DFT results

We ran SevenNet-0 (machine-learned potential) on Cd<sub>2</sub>Sc [P6/mmm] (at 3 GPa) (remark: without LO-TO splitting) and found that its top zone-centre optical mode is 162 1/cm. We ran MACE-MPA-0 (machine-learned potential) on cubic CsHgCl3 [Pm-3m] (remark: without LO-TO splitting) and found that its top zone-centre optical mode is 187 1/cm. We ran PET-OMat-S (machine-learned potential) on NiCo<sub>2</sub>Ta<sub>3</sub>Si<sub>3</sub> [P3m1] (remark: without LO-TO splitting) and found that its top zone-centre optical mode is 349 1/cm. When La5YO9 [P3m1] is calculated with SevenNet-0 (machine-learned potential) (remark: without LO-TO splitting), the top zone-centre optical mode is 506 1/cm. We ran vdW-DF on HfZrO4 [P-4m2] (at 6 GPa) (remark: without LO-TO splitting) and found that its top zone-centre optical mode is 652 1/cm. We ran SevenNet-l3i5 (machine-learned potential) on PdFeGaAl [P4mm] (remark: without LO-TO splitting) and found that its top zone-centre optical mode is 343 1/cm. We ran PET-OMat-S (machine-learned potential) on InAlAg<sub>2</sub>Te<sub>4</sub> [I-4] (remark: without LO-TO splitting) and found that its top zone-centre optical mode is 286 1/cm. When Ge3Si [P-3m1] (+2% biaxial strain in the (11-20) plane, other dimensions held) is calculated with GFN1-xTB (tight binding) (remark: without LO-TO splitting), the top zone-centre optical mode is 300 1/cm. We ran PBEsol on CoMgF<sub>4</sub> [Cmmm] (remark: without LO-TO splitting) and found that its top zone-centre optical mode is 508 1/cm. When InP (zinc blende (B3), F-43m) is measured, the highest zone-centre phonon is 306.9 cm⁻¹ (confocal micro-Raman). When rock-salt InP [Fm-3m] is calculated with SevenNet-l3i5 (machine-learned potential) (remark: without LO-TO splitting), the top zone-centre optical mode is 107 1/cm. We ran optB88-vdW on SnNbS<sub>4</sub> [P-6m2] (remark: without LO-TO splitting) and found that its top zone-centre optical mode is 364 1/cm. We ran PET-OMat-S (machine-learned potential) on β-AlNi (remark: without LO-TO splitting) and found that its top zone-centre optical mode is 294 1/cm. When hexagonal GeSb<sub>4</sub>Te<sub>7</sub> is calculated with LDA (remark: without LO-TO splitting), the top zone-centre optical mode is 172 1/cm. We ran SevenNet-0 (machine-learned potential) on hexagonal BiNa<sub>3</sub> [P6<sub>3</sub>/mmc] (remark: without LO-TO splitting) and found that its top zone-centre optical mode is 148 1/cm. We ran PET-MAD-S 1.6 (machine-learned potential) on Ga<sub>5</sub>P<sub>3</sub>As<sub>2</sub> [R3m] (remark: without LO-TO splitting) and found that its top zone-centre optical mode is 373 1/cm. We ran PBE on AuPt [P4/mmm] (+1% biaxial strain in the (110) plane, other dimensions held) (remark: without LO-TO splitting) and found that its top zone-centre optical mode is 149 1/cm.